formula, symmetry, case, functional, remark, result, lab value
fcc iridium, -, "substitutional Cr dopant, 1 out of 27", hybrid DFT (HSE06), -, energy of substitution -0.06 eV, -
Y2ScGe2, P4/mbm, "(100) surface, 14.5 Å film", DFT (LDA), doubtful: it includes the strain energy of another functional's geometry, γ_surf 1.68 J/m^2, -
BaPtAs2O8, #12, "neutral O-site vacancy (site 2 of 3), supercell of 36 atoms", hybrid DFT (HSE06), -, mean radial shift ⟨Δr⟩ of the defect's first neighbours (negative if inward) -0.167 Å; maximum displacement of a host atom from its unrelaxed position 0.327 Å, -
V7Ru, I4/mmm, "(100) surface, 6.3 Å film", DFT (r2SCAN), -, γ_surf 2.92 J/m^2, -
Hf2Nb2CN2, #44, "Ta on the Nb site (5-fold site), x_Ta = 25%", LAK, -, electronic density of states near the Fermi level (within about 0.4 eV) 0.368 states/eV per atom, -
Ti2Pt3Zn2, #166, -, r2SCAN+SOC, -, electronic density of states near the Fermi level (within about 0.2 eV) 0.509 states/eV per atom, -
CaNiCN, -, "slab cut parallel to the (100) plane, about 9 Å thick, orientation given in the ordered crystal's axes, with lead in place of the outermost calcium", rev-vdW-DF2, doubtful, electronic density of states near the Fermi level (within about 0.2 eV) 0.296 states/eV per atom, -
SrPdNiGa5, Imm2, -, hybrid DFT (HSE06), -, electronic density of states near the Fermi level (within about 0.2 eV) 0.231 states/eV per atom, -
Ta2Nb2Ru, #139, -, DFT (LDA), doubtful: it includes the strain energy of another functional's geometry, ΔE_f -0.19 eV atom⁻¹, -
HfZr3SiC2, #63, -, DFT (PBEsol), -, polycrystalline longitudinal elastic wave velocity v_l 6.402 km s⁻¹; polycrystalline transverse sound velocity 3.689 km s⁻¹; θ_D^el 488.2 K, -
Al3PAs2, #44, -, MACE-MPA-0+D3(BJ) (machine-learned potential), -, ΔE_f -0.48 eV atom⁻¹, -
Sr3Mg2Zn7, #12, -, PET-OMAD-S (machine-learned potential), -, ΔE_f -0.17 eV atom⁻¹, -
CrPdAs, Pnma, "(001) surface, 7.5 Å film", DFT (r2SCAN), -, work function Φ 4.51 eV, -
Pb4SnSe2Te3, Imm2, "(010) surface, 9.5 Å film", DFT (LDA), -, electron affinity 4.19 eV, -
Ru2Al3(110) slab, #139, 6.5 Å thick film, optB88-vdW, -, work function Φ 4.76 eV, -
ScSCl, #59, "atomically thin sheet, layer number N = 1", G0W0+BSE, -, lowest direct exciton binding energy 0.930 eV; spectral position of the lowest-energy bright exciton 3.734 eV, -
potassium metaborate (KBO2), #167, -, HSEsol, -, theoretical maximum bandgap in the neighbourhood of the Fermi energy 5.731 eV; theoretical electronic gap between occupied and empty levels 5.731 eV, -
Fe2Co3(0001) slab, #166, 12.1 Å thick film, hybrid DFT (HSE06), -, magnetic moment per atom 2.34 μB per atom, -
body-centered tetragonal niobium dioxide, #88, "neutral Nb-site vacancy (site 1 of 2), 48-atom simulation cell, Nb-rich chemical potentials", vdW-DF-cx, doubtful: it includes the strain energy of another functional's geometry, formation energy 3.17 eV, -
Ba2AuGa3Ge4, #115, "neutral Ga-site vacancy (5-fold site), 40-atom supercell, elemental reference states", hybrid DFT (HSE06), doubtful: it includes the strain energy of another functional's geometry, formation energy 1.22 eV, -
ScTi3In3, #176, -, MACE-MPA-0 (machine-learned potential), without LO-TO splitting, highest phonon wavenumber at q = 0 (without LO–TO splitting) 183 1/cm, -
TaRh3, #194, -, SOGGA, -, volume per atom 14.1 Å³ per atom, TaRh3 (Pm-3m): volume = 14.38 Å³/atom (diffraction)
Na2TlBiI6, #146, "neutral I-site vacancy (site 2 of 2), supercell of 30 atoms", hybrid DFT (HSE06), -, theoretical maximum bandgap in the neighbourhood of the Fermi energy 1.524 eV; theoretical electronic gap between occupied and empty levels 1.524 eV; net spin magnetic moment per cell 1 Bohr magnetons; max. atomic spin moment m_s 0.477 Bohr magnetons, -
CrFeIr6, #51, -, DFT (r2SCAN), not the ground state, electronic density of states near the Fermi level (within about 0.4 eV) 0.799 states/eV per atom; spin polarisation of the electronic states near the Fermi level 34.88 %; max. atomic spin moment m_s 3.241 Bohr magnetons, -
Hg2STe, I-42d, "neutral F interstitial, 32-atom cell, from the pure elements", hybrid DFT (HSE06), doubtful: it includes the strain energy of another functional's geometry, formation energy -0.89 eV, -
MnFe2Ni3(101) slab, #129, 9.9 Å thick film, MEAM (force field), -, γ_surf 2.19 J/m^2, -
Hf4PdCu(110) slab, #123, 11.2 Å thick film, DFT (PBEsol), -, γ_surf 2.04 J/m^2, -
Cs2AgCl7(010) slab, #139, 15.1 Å thick film, HISS, -, theoretical band-gap energy 2.20 eV, -
AgZn7Ga4, P-3m1, "Mg substituting for Ag, 1 in 4", BEEF-vdW, -, electronic density of states near the Fermi level (within about 0.4 eV) 0.275 states/eV per atom, -
B6C, R-3m, "Ga substituting for B (next to 1 C), 1 in 48", r2SCAN+SOC, -, electronic density of states near the Fermi level (within about 0.4 eV) 0.127 states/eV per atom, -
MgO, Ibam, "P substituting for O (site 2 of 3), 1 in 24", CAM-B3LYP, -, theoretical electronic gap between occupied and empty levels 4.787 eV; net spin magnetic moment per cell 1 Bohr magnetons; max. atomic spin moment m_s 0.460 Bohr magnetons, -
Ba2Rh3PdSb4, C222, "As substituting for Sb (site 2 of 3), 1 in 12", PET-OMAD-S (machine-learned potential), -, energy of substitution 0.04 eV, -